Calculated properties

evGW0@PBEsol run on Cd6ZrO8 [No. 225], under 2 GPa finished: calculated smallest direct gap = 1.115 eV
GLLB-SC run on tetragonal rutile SnO2 finished: calculated smallest direct gap = 3.022 eV [experiment: band gap 3.6 eV (300 K, optical)]